| Compound | Symmetry | Case | Functional | Remark | Result | experiment |
|---|---|---|---|---|---|---|
| Hg3BeSeTe3 | Pmm2 | - | GGA-PBEsol | - | lowest zone-center optical phonon frequency (negative if imaginary) 20.89 cm^-1 | - |
| BaCaZnBi2 | Cmc21 | +1% biaxial strain in the (001) plane | GGA-PBEsol | - | lowest zone-center optical phonon frequency (negative if imaginary) 39.38 cm^-1 | - |
| GaB3N4 | Pm | - | DFT-LDA | - | computed VBM–CBM gap 2.22 eV | - |
| LaPd4Zn | Cmmm | -1.5% biaxial strain in the (100) plane | HSE | - | computed VBM–CBM gap 0.00 eV | - |
| L12 HfPt3 | Pm-3m | -0.75% biaxial strain in the (001) plane | GGA-PBEsol | - | density of states N(E) averaged over approximately EF ± 0.2 eV 0.064 states/eV per atom; energy difference ΔE with respect to the unstrained lattice 2.284 meV/atom; mean in-plane stress σ∥ (positive = tensile) -3.122 GPa | - |
| Zr2InAl | I-4m2 | - | GGA-PBEsol | - | lowest zone-center optical phonon frequency (negative if imaginary) 102.7 cm^-1; phonon-induced electrical resistivity parallel to the basal plane at room temperature 61.12 μΩ·cm; e-ph resistivity at room temperature (I ∥ c) 31.02 μΩ·cm; λ 0.385; electron MFP at room temperature 5.284 nm | - |
| CuS | P63mc | - | HSE | - | computed VBM–CBM gap 0.00 eV | - |
| GeSi5C6 | Pmm2 | - | r²SCAN | without LO-TO splitting | top zone-centre optical mode 911 cm^-1 | - |
| antiperovskite Ca3SnO | Pm-3m | -4.5% uniaxial strain along [111] | r²SCAN+SOC | - | energy difference ΔE with respect to the unstrained lattice 18.81 meV/atom; σ (uniaxial, tension positive) -6.184 GPa | - |
| Ba2GeSe4 | Ama2 | - | PBEsol+D3(BJ) | - | CBM effective mass 0.39 mₑ | - |
| ordered ZnS0.4Te0.6 | I-4m2 | - | HSE | - | CBM effective mass 0.15 mₑ | - |
| Au2GaBS4 | I-4 | - | HSE | - | computed VBM–CBM gap 1.63 eV | - |
| Y6WO12 | R-3 | -2.4% uniaxial strain along [0001] | r²SCAN | - | energy difference ΔE with respect to the unstrained lattice 5.757 meV/atom; σ (uniaxial, tension positive) -5.785 GPa | - |
| Cu2CdSnTe4 | I-42m | - | r²SCAN | without LO-TO splitting | top zone-centre optical mode 187 cm^-1 | highest zone-centre phonon = 196 cm⁻¹ (powder, Raman) |
| GeNb2SiSb2 | P-4m2 | - | optB86b-vdW | - | density of states N(E) averaged over approximately EF ± 0.2 eV 0.214 states/eV per atom | - |
| VNb3C2N2 | P3m1 | - | vdW-DF-cx | doubtful: it includes the strain energy of another functional's geometry | formation energy from the elements -0.90 eV per atom | - |
| MgLaY | I4mm | +3.38% shear strain between [110] and [001] | PET-MAD-S 1.6 (machine-learned potential) | - | lowest zone-center optical phonon frequency (negative if imaginary) 46.73 cm^-1 | - |
| ZrTiRu2N4 | Pmmm | - | HSEsol | - | computed VBM–CBM gap 0.00 eV | - |
| D022 NbAl3 | - | - | PET-OMat-S (machine-learned potential) | - | lowest zone-center optical phonon frequency (negative if imaginary) 175.7 cm^-1 | - |
| CoGa2Se4 | I-42m | -0.75% biaxial strain in the (001) plane | PET-OMat-S+D3(BJ) (machine-learned potential) | - | volume 23.2 Å³/atom | - |
| ScRhCuZn | F-43m | - | optB88-vdW | - | density of states N(E) averaged over approximately EF ± 0.2 eV 0.602 states/eV per atom; mean carrier speed at the Fermi energy 4.894 10⁵ m/s | - |
| RhIrNi2Al4 | Pmm2 | - | GGA-PBEsol | - | intrinsic resistivity at 300 K 11.3 μΩ·cm | - |
| ordered Hf0.5Zr0.5Mo | P4/mmm | - | WC | - | density of states N(E) averaged over approximately EF ± 0.2 eV 1.625 states/eV per atom; mean carrier speed at the Fermi energy 4.065 10⁵ m/s | - |
| Fr2MoCuI6 | Fm-3m | - | PBE0 | not the ground state | volume 38.7 Å³/atom | - |